DFT results

According to r2SCAN+rVV10, Al2SbAs (P-4m2) has a calculated smallest direct band-gap energy Eg,dir of 1.03 eV.

At the G0W0 with spin-orbit coupling level, Ga4GeSb2Te (I-4, no. 82) shows a calculated band-gap energy of 0.68 eV.

According to r2SCAN0, Zn(IO3)2·H2O (P21/c, no. 14) has a volume per atom of 13.5 A^3/atom.

At the DFT (r2SCAN) level, the Fe-Ir compound Fe5Ir (Cmmm, no. 65) shows a shear elastic modulus of 81 GPa and a modulus of elasticity of 215 GPa.

According to r2SCAN+rVV10, P4O7S (P-1, no. 2) has a calculated band-gap energy of 4.30 eV.

At the DFT (r2SCAN) level, the (110) surface of Ba2Sc2O5 (Ima2) (remark: may be polar) shows a surface energy per unit area of 1.57 J/m2.

At the DD-r2SCANH level, the thulium yttrium oxide Tm5Y11O24 (P1, no. 1) (remark: 4f levels left out) shows a calculated band-gap energy of 6.85 eV.

At the Ziman's formula (on r2SCAN's electron-phonon coupling, with PBEsol's spin-orbit correction) level, HfGeS (P4/nmm, no. 129) shows a relative increase in electron-phonon resistivity with temperature at 300 K in r²SCAN (spin-orbit correction included, if any) of 0.375 % per K.

According to r2SCAN+U, BaBi3Fe3TiO12(0001) (R3, no. 146) (remark: may be polar) has a surface energy per unit area of 1.05 J/m2.

At the DFT (r2SCAN) level, the manganese aluminum germanide Mn3Al2Ge (C2/m, no. 12) (spin-restricted) shows an enthalpy of formation of 0.17 eV/atom.

According to DFT (r2SCAN), Mg2CdZn2Se5 (C2) has a volume per atom of 25.3 A^3/atom.

According to PBE0, ordered Ba0.5Ca0.5Dy2O4 (Pmc21, no. 26) has a low-frequency dielectric constant of 21.4.

At the r2SCAN+U level, a (001)-oriented surface of potassium nickel oxide K2NiO2 (I4/mmm, no. 139) shows a surface energy per unit area of 0.25 J/m2.

At the Boltzmann equation in r2SCAN level, the cobalt platinum oxide CoPt3O6 (Cmmm, no. 65) (remark: without scattering by spins) shows a max-to-min anisotropy ratio of the phonon thermal conductivity at 300 K from r²SCAN BTE calculations of 1.73, a worst-direction phonon thermal conductivity kph at 300 K (Boltzmann transport, r2SCAN) of 19.39 W/m-K and a r2SCAN direction-averaged lattice thermal conductivity κL at 300 K of 25.25 W/m-K.

At the DFT (r2SCAN) level, scheelite-type CaMoO4 (I41/a) shows a calculated smallest direct band-gap energy Eg,dir of 3.81 eV. As measured, it has a band gap of 3.79 eV (tetragonal scheelite, powder, UV-vis diffuse reflectance).

According to hybrid DFT (HSE06), Li4VO4F (Cc, no. 9) has an electron complexity factor (HSE06) of 1.4, a me* (HSE06, lightest direction) of 6.44 m_e, a smallest HSE06 direct gap between the first and second conduction bands near the band edge of 0.03 eV, an assured Fermi surface complexity factor for electrons from HSE06 of 1.4, an assured electron density-of-states effective mass (HSE06) of 9.53 m_e and a smallest HSE06 direct gap between the first and second conduction bands near the band edge (up to 5 eV) of 0.03 eV.

According to r2SCAN+rVV10, CoPd2Te2 (Ibam) has a crystal density of 9.71 g/cm^3, an energy relative to the most stable decomposition products of 53 meV/atom, a cohesion energy of 4.02 eV/atom and a D(EF) of 0.38 per eV per atom.

According to DFT (r2SCAN), the silver copper niobium selenide AgCu2NbSe4 (P-42m, no. 111) has a net spin moment of 0.00 Bohr magnetons per atom.

According to r2SCAN, for the best-conducting or the mean polarisation, the bismuth scandium telluride BiSc3Te2 (R-3m, no. 166) (remark: above a zero of ε1 at 1.24 eV that is too damped to count) has an Epl of the lowest plasmon mode (best-conducting or average polarization) of 16.20 eV.

At the DFT (r2SCAN) level, the copper beryllium gallium selenide CuBe2GaSe4 (I-4, no. 82) (temperature: 300) shows a phonon thermal conductivity κph in the direction where it is highest, from the Boltzmann equation with r2SCAN at 300 K of 14.84 W/m-K, a direction-averaged phonon thermal conductivity of the isotopically pure crystal at 300 K from the Boltzmann transport equation with r2SCAN of 15.05 W/m-K, a 4ph scattering rate Γ_4ph normalised by the total rate for heat-carrying modes at 300 K (BTE with r2SCAN force constants) of 8.1 %, a Λ50 at 300 K (phonon BTE, r2SCAN) of 255.0 nm, a BTE-calculated LTC along the a axis at 300 K using r2SCAN of 14.84 W/m-K and a b-axis lattice thermal conductivity at 300 K from the Boltzmann transport equation with r2SCAN of 14.84 W/m-K.

According to DFT (r2SCAN), the Mn-Fe compound Mn6Fe7 (I4/mmm, no. 139) has a volume per atom of 12.7 A^3/atom.

According to r2SCAN+rVV10, ordered ZnSe0.75S0.25 (Pmn21, no. 31) has a volume per atom of 21.6 A^3/atom.

At the DFT (r2SCAN) level, the magnesium technetium nitride Mg3TcN4 (Pmn21, no. 31) shows a net transport spin polarization along the majority-spin direction of 100 %, a lowest Drude plasma frequency in any crystal direction of 0.31 eV, a plasma frequency maximized over polarization directions of 0.62 eV, a ρλ product of 160.7 10⁻¹⁶ Ω m², a resistivity times electron mean free path along the axis where the product is smallest of 96.9 10⁻¹⁶ Ω m² and a resistivity scaling figure of merit ρ0 × λ (worst axis) of 341.7 10⁻¹⁶ Ω m².

At the hybrid DFT (HSE06) level, B3 MgTe shows a calculated smallest direct band-gap energy Eg,dir of 3.27 eV, a crystal density of 3.73 g/cm^3 and an energy relative to the most stable decomposition products of -505 meV/atom. Experimentally, it has a band gap of 3.6 eV. Experimentally, MgTe (wurtzite, P63mc) has a density of 3.86 g/cm³ (calculated density).

According to DFT (r2SCAN), the lithium copper oxide Li2CuO2 (Immm, no. 71) has a net spin moment of 0.00 Bohr magnetons per atom. Measurements on Li2CuO2 (Immm) find a saturation moment per atom of 0.198 μB (single crystal, in a saturating field, 1.45 K, pulsed-field magnetization to 60 T).

At the DFT (r2SCAN) level, a (201)-oriented surface of thulium cadmium germanide Tm2CdGe2 (P4/mbm, no. 127) shows a surface energy per unit area of 1.16 J/m2.

At the DFT (r2SCAN) level, the Sr-Ni-Al compound SrNi2Al9 (P6/mmm, no. 191) shows an enthalpy of formation of -0.39 eV/atom.

At the DFT (r2SCAN) level, CaCu4In (F-43m) shows a bulk elastic modulus of 98 GPa.

At the Boltzmann equation in r2SCAN, with Sn's mass set to 40 level, the calcium tin oxide Ca2SnO4 (Pbam, no. 55) (temperature: 300, mass of: Sn, mass: 40.0) shows a directionally averaged κL at 300 K from the r2SCAN phonon BTE with one element's mass altered of 12.02 W/m-K, a maximum directional κL at 300 K from the r2SCAN phonon Boltzmann transport equation with one element's mass modified of 17.27 W/m-K, a lowest directional κL at 300 K (r2SCAN, phonon BTE, mass of one element altered) of 9.37 W/m-K, a κL,max/κL,min at 300 K (r²SCAN, BTE, mass of one element modified) of 1.84, a direction-averaged κL at 300 K without isotope scattering (r2SCAN phonon BTE, modified atomic mass for one element) of 12.20 W/m-K and a mean fractional linewidth ⟨Γ/ω⟩ at T = 300 K from the phonon BTE (r2SCAN, one element assigned a different mass) of 1.26 %.

At the DFT (r2SCAN) level, kesterite Cu2ZnSnS4 shows a phonon thermal conductivity κph in the direction where it is highest, from the Boltzmann equation with r2SCAN at 300 K of 9.56 W/m-K.

According to Boltzmann equation in the hybrid HSE06, beta-Ca2SiO4 (P21/c, no. 14) (temperature: 300) has a mean phonon thermal conductivity at 300 K from Boltzmann transport with the HSE06 hybrid functional of 2.41 W/m-K, a smallest eigenvalue of κ_lat (HSE06, phonon BTE, T = 300 K) of 2.16 W/m-K, a lattice thermal conductivity anisotropy ratio κ_max/κ_min at 300 K (BTE, HSE06) of 1.30, a mean relative phonon linewidth at 300 K (BTE, HSE06) of 3.24 % and a fractional contribution of the wave-like channel to κph at T = 300 K (BTE, HSE06 force constants) of 28.97 %.

According to DFT (r2SCAN), Ca5VO6 (C2/m) has a minimum optical phonon frequency at q = 0 of 188 1/cm.